First-principles data

GeS4 [P21/c, monoclinic] was studied in r²SCAN+rVV10, where its net magnetic moment μ equals 0.00 Bohr magnetons per atom. Within r2SCAN, BaNi9 [P-3] is found to have a crystal density of 7.35 g cm⁻³, an energy above the convex hull of competing phases of 40 meV atom⁻¹, an atomization energy per atom of 4.36 eV per atom and a DOS at E_F of 1.07 per eV per atom. AgSnTe2 [Pmmn, orthorhombic] was studied in r²SCAN+rVV10, where its E_form equals -0.19 eV per atom. beryllium aluminum oxide (BeAl2O4) [Fd-3m, cubic] was studied in r2SCAN, where its cell volume per atom equals 8.1 Å^3/atom. Measurements on BeAl2O4 (Pnma) find a volume of 8.16 Å³/atom (diffraction). ZnFeIn2Ga2O7N [P3m1, trigonal] was studied in LDA+U, by the generalised Bloch theorem, where its pitch length of the magnetic spiral calculated with the generalized Bloch theorem equals 5 Å. Within PBEsol+DMFT at 600 K with a fixed double counting, Li2YFe3Te6 [P-31m, trigonal] (double counting: fixed, bands: pbesol, kelvin: 600) is found to have a magnetic-ion share of the DMFT DOS at the gap edge where that share is smaller (0 if gapless or if a wide band sets the gap) of 0.00 % and a mean persistent Fe moment (DMFT) of 2.99 μB. Within HSE06, GeTcO4 [I41md, tetragonal] is found to have a largest site-resolved magnetic moment of 1.68 μB, a magnetic polarization J of 0.00 T and an E(lowest non-FM order) − E(FM) of -100 meV per magnetic atom. Cr3O8 [P-3] was studied in r²SCAN+U, where its E_form equals -1.63 eV per atom. Within HSE06, Bi6IrO12 [R-3] is found to have an E_form of -0.92 eV per atom. Au6AlP3 [P-1] was studied in r²SCAN+rVV10, where its cell volume per atom equals 18.4 Å^3/atom. ordered Ba0.4Ca0.6O [C2/m, monoclinic] was studied in r2SCAN, where its E_form equals -2.99 eV per atom. Within r²SCAN+rVV10, V3AlBi [R-3m, rhombohedral] (remark: the magnetic order is undecided) is found to have a net magnetic moment μ of 0.00 Bohr magnetons per atom. Within r²SCAN+U, FeTiO3F [Pc, monoclinic] is found to have an energy gain of the most stable altermagnetic configuration over the lowest non-altermagnetic one of -0.9 meV per magnetic atom. Within r2SCAN, Y4ZrSi [P4mm, tetragonal] is found to have a cell volume per atom of 27.8 Å^3/atom. Within r2SCAN, V10Si6B [P-31m] is found to have a shear modulus of 146 GPa and a Young's modulus of 357 GPa. ZnPtO2 [Pbcm, orthorhombic] was studied in r2SCAN, where its crystal density equals 10.16 g cm⁻³, its energy above the convex hull of competing phases equals 42 meV atom⁻¹ and its atomization energy per atom equals 4.25 eV per atom. Within r²SCAN+rVV10, Zn3Sb2As4 [I4122, tetragonal] is found to have a net magnetic moment μ of 0.00 Bohr magnetons per atom. Within r2SCAN, Mn3Co2Ge5 [Cmmm, orthorhombic] (remark: the magnetic order is undecided) is found to have a net magnetic moment μ of 0.00 Bohr magnetons per atom. A (20-1) slab of K2V2S5 [C2/c, monoclinic] was studied in r²SCAN+rVV10, where its work function equals 4.61 eV. Ta3SiBi2 [P-1, triclinic] was studied in r²SCAN+rVV10, where its E_form equals -0.26 eV per atom. La2YCuO5 [C2/m, monoclinic] was studied in r2SCAN, where its crystal density equals 5.57 g cm⁻³, its energy above the convex hull of competing phases equals 98 meV atom⁻¹ and its atomization energy per atom equals 6.46 eV per atom. LaBiSnS5 [P2/m, monoclinic] was studied in r²SCAN+rVV10, where its crystal density equals 5.85 g cm⁻³, its energy above the convex hull of competing phases equals 53 meV atom⁻¹ and its atomization energy per atom equals 4.30 eV per atom. Within r2SCAN, Ba3MgTe4 [P2/m, monoclinic] is found to have an E_form of -1.80 eV per atom. Within HSE06, Cu5O2(PO4)2 [P-1, triclinic] is found to have a calculated electronic band gap of 3.40 eV. Mn2GeSe5 [Pm] was studied in r²SCAN+rVV10, where its cell volume per atom equals 21.5 Å^3/atom. Within r2SCAN, MoCuSi2 [C2/m, monoclinic] is found to have an E_form of -0.32 eV per atom. TaCo3 [P63/mmc, hexagonal] was studied in r2SCAN, where its largest site-resolved magnetic moment equals 1.10 μB, its magnetic polarization J equals 0.00 T, its Fermi-level spin polarization magnitude equals 0.00 % and its E(lowest non-FM order) − E(FM) equals -5 meV per magnetic atom. Ba2Ni17 [R-3m, rhombohedral] (double counting: fixed, bands: pbesol, kelvin: 600) was studied in PBEsol+DMFT at 600 K with a fixed double counting, paramagnetic, where its gap in the paramagnetic DMFT spectral function equals 0.0 eV, its DMFT mass enhancement equals 2.01, its γ per formula unit (DMFT) equals 231.4 mJ/(mol K²), its maximum persistent local magnetic moment along one axis in the paramagnetic state (DMFT) equals 0.34 μB and its maximum DMFT instantaneous local moment √⟨m_z²⟩ equals 1.02 μB. ZnNi2O4 [I41/amd, tetragonal] was studied in r²SCAN+U (remark: not an altermagnet, but too close in energy to one to be ranked), where its maximum spin polarization of the current over all directions equals 0.00 %, its maximum altermagnetic splitting ΔE_max equals 0.00 eV and its mean altermagnetic band splitting equals 0.000 eV. Within r²SCAN+rVV10, Zn3HfS5 [Pnma, orthorhombic] (non-spin-polarized) is found to have an E_form of -1.21 eV per atom. η-Nb3Fe3N [Fd-3m] was studied in r2SCAN, where its bulk modulus K equals 217 GPa. Ba2Mg(NH2)6 [R-3, rhombohedral] was studied in diffusion Monte Carlo on cohesion (with LDA's fixed nodes), where its DMC atomization energy per atom equals 3.55 eV per atom.